## monoclinic RuRh<sub>4</sub> (space group C2/m, no. 12)
r2SCAN meta-GGA results
DOS near E<sub>F</sub> (about ±0.4 eV): 1.179 states/eV per atom

## tetragonal InAlSb<sub>2</sub>(100) surface (space group P-4m2, no. 115), 11.2 Å thick layer
DFT (PBEsol) results
E<sub>vac</sub> − E<sub>CBM</sub>: 4.19 eV

## orthorhombic Mn<sub>2</sub>Pt<sub>6</sub>Ni(001) surface (space group Fmmm, no. 69), 5.8 Å thick layer
DFT (PBEsol) results
remark: not the ground state
E<sub>vac</sub> − E<sub>F</sub>: 5.29 eV

## Mg3Ga2SnO8 (space group Cm)
mBEEF results
calculated max. energy gap near E<sub>F</sub>: 3.172 eV
calculated energy gap between occupied and unoccupied states: 3.172 eV

## Zr8Pt2In3Ga3 (space group I4/mmm)
HSE06 hybrid DFT results
remark: doubtful: the cells may differ in a second way, such as a distortion that only some of them made, so their differences needn't come from the stated change
DOS near E<sub>F</sub> (about ±0.4 eV): 0.520 states/eV per atom
excess enthalpy over a mechanical mixture of P4/mmm Zr<sub>4</sub>PtIn<sub>3</sub> and P4/mmm Zr<sub>4</sub>PtGa<sub>3</sub>: 22.03 meV atom⁻¹

## CoRe2O8 (space group P-3m1), sheet, 2 layers
r2SCAN+rVV10 results
average nearest-neighbor distance ⟨d<sub>NN</sub>⟩: 1.759 Å
z<sub>max</sub> − z<sub>min</sub> of the atomic positions: 12.93 Å
mean layer spacing: 6.045 Å

## Mg2PdAu8 (space group C2/m), (110) surface, 11.6 Å film
HSE06 hybrid DFT results
calculated band gap: 0.00 eV

## Cr2Co3Ni3 (space group Pmmm)
r2SCAN meta-GGA results
DOS near E<sub>F</sub> (about ±0.4 eV): 1.190 states/eV per atom
spin polarisation near the Fermi level: 23.85 %
maximum local spin moment: 2.204 μB

## trigonal Ti<sub>2</sub>Ru<sub>3</sub>Ga (space group P-3m1, no. 164)
r2SCAN meta-GGA results
unit cell dimension a: 4.304 Å
lattice parameter c: 10.52 Å
density: 9.226 g/cm³
average nearest-neighbor distance ⟨d<sub>NN</sub>⟩: 2.591 Å
minimum interatomic distance: 2.547 Å

## tetragonal Y<sub>2</sub>CoZn(110) surface (space group P4/mmm, no. 123), 9.6 Å thick layer
DFT (PBEsol) results
DOS near E<sub>F</sub> (about ±0.2 eV): 0.838 states/eV per atom
maximum local spin moment: 0.000 μB

## orthorhombic InAl<sub>2</sub>As<sub>3</sub>(100) surface (space group Pmn2<sub>1</sub>, no. 31), 8.2 Å thick layer
PET-OMAD-S (machine-learned potential) results
surface energy σ: 0.66 J m-2

## monoclinic Co<sub>3</sub>PdNi<sub>6</sub>(010) surface (space group P2<sub>1</sub>/m, no. 11), 3.5 Å thick layer
HSE06 hybrid DFT results
remark: doubtful: it includes the strain energy of another functional's geometry
surface energy σ: 1.60 J m-2

## orthorhombic CoPt<sub>3</sub>Ni<sub>3</sub> (space group Imm2, no. 44)
EAM (force field) results
incompressibility: 204 GPa

## rhombohedral PdCu (space group R-3m, no. 166), neutral Cu vacancy (V<sub>Cu</sub>), supercell size: 32 atoms, chemical potential limit: Pd-rich
PET-OMat-S (machine-learned potential) results
ΔE<sub>f</sub>: 1.03 eV

## rhombohedral Mg<sub>4</sub>FeCu<sub>15</sub>In<sub>4</sub> (space group R3m, no. 160)
r2SCAN meta-GGA results
DOS near E<sub>F</sub> (about ±0.4 eV): 0.406 states/eV per atom
spin polarisation near the Fermi level: -4.87 %
maximum local spin moment: 2.977 μB

## Hf3TiS5Se3 (space group Cm), sheet, 1 layer
rVV10 results
formation energy per atom: -1.38 eV per atom

## Hf2ZnC (space group Cmcm), (001) surface, 8.9 Å film
HSE06 hybrid DFT results
E<sub>vac</sub> − E<sub>F</sub>: 4.00 eV

## BaRh2In (space group R-3m), (11-20) surface, 4.6 Å film
r2SCAN+SOC results
E<sub>vac</sub> − E<sub>F</sub>: 3.66 eV

## tetragonal Zr<sub>4</sub>PtCu (space group P4/mmm, no. 123), Au-for-Pt substitution (Au<sub>Pt</sub>), substituted fraction x = 1/4
HSE06 hybrid DFT results
DOS near E<sub>F</sub> (about ±0.4 eV): 0.521 states/eV per atom

## hexagonal WSi2 (space group P6222), Cd substituting for Si, 1 in 18
LAK results
calculated energy gap between occupied and unoccupied states: 0.000 eV

## orthorhombic BaBi<sub>5</sub>(100) surface (space group Immm, no. 71), 7.6 Å thick layer
DFT (PBEsol) results
DOS near E<sub>F</sub> (about ±0.2 eV): 0.688 states/eV per atom

## NiAs-type ScTe, Mn-for-Sc substitution (Mn<sub>Sc</sub>), substituted fraction x = 1/18
HSE06 hybrid DFT results
remark: doubtful
M<sub>tot</sub> per cell: 4.184 μB

## Pb4Cd3SnSe8 (space group Pm), neutral Cd vacancy (site 1 of 3), 32-atom cell
EV93 results
calculated max. energy gap near E<sub>F</sub>: 0.334 eV
calculated energy gap between occupied and unoccupied states: 0.334 eV

## tetragonal Ga<sub>2</sub>S<sub>2</sub>Te (space group I4<sub>1</sub>md, no. 109), Hf-for-Ga substitution (Hf<sub>Ga</sub>), substituted fraction x = 1/16
HSE06 hybrid DFT results
unit cell dimension a: 7.198 Å
lattice parameter c: 10.38 Å
doped-site bond distance d<sub>avg</sub>, averaged over the 4 nearest neighbours: 2.535 Å
ΔV/V (per-atom volumes): 1.972 %

## orthorhombic HfCrAl<sub>4</sub>(001) surface (space group Pmma, no. 51), 13.1 Å thick layer
HSE06 hybrid DFT results
DOS near E<sub>F</sub> (about ±0.2 eV): 0.274 states/eV per atom
spin polarisation near the Fermi level: 20.48 %
maximum local spin moment: 3.707 μB

## cubic TaFe<sub>4</sub>In (space group F-43m, no. 216), neutral In vacancy (V<sub>In</sub>), 24-atom cell, μ<sub>i</sub> = μ<sub>i</sub>(pure element)
TPSS results
remark: doubtful: it includes the strain energy of another functional's geometry
ΔE<sub>f</sub>: 3.44 eV

## triclinic Sb<sub>2</sub>VO<sub>5</sub> (space group P-1, no. 2), Bi-for-Sb substitution (Bi<sub>Sb</sub>), substituted fraction x = 1/8
HSE06 hybrid DFT results
remark: doubtful
calculated max. energy gap near E<sub>F</sub>: 3.258 eV

## tetragonal InAl<sub>4</sub>N<sub>5</sub> (space group I-4, no. 82)
r2SCAN+SOC results
calculated band gap: 3.36 eV
experiment: Al0.8In0.2N (alloy, P63mc): band gap 4.24 eV (film, along c, 300 K, spectroscopic ellipsometry)

## rhombohedral Mg<sub>2</sub>Pb<sub>3</sub>S<sub>3</sub>Se<sub>2</sub> (space group R3m, no. 160)
PET-OMAD-S (machine-learned potential) results
Hill shear modulus: 28.25 GPa
isotropic Young's modulus in the Voigt–Reuss–Hill (VRH) scheme: 72.71 GPa
C<sub>11</sub>: 86.15 GPa
C<sub>12</sub>: 34.81 GPa
C<sub>13</sub>: 44.77 GPa
C<sub>33</sub>: 92.86 GPa

## rhombohedral Nb<sub>2</sub>VWC<sub>3</sub>(11-20) surface (space group R3m, no. 160), 6.1 Å thick layer
DFT (PBEsol) results
surface energy σ: 3.20 J m-2

## Li2BaGeO4 (space group I-42m), (100) surface, 5.4 Å film
DFT (PBEsol) results
calculated band gap: 2.95 eV

## wurtz-kesterite Cu<sub>2</sub>ZnSiS<sub>4</sub>, Sb-for-Si substitution (Sb<sub>Si</sub>), substituted fraction x = 1/4
optPBE-vdW results
remark: doubtful: it includes the strain energy of another functional's geometry
energy of substitution: 2.31 eV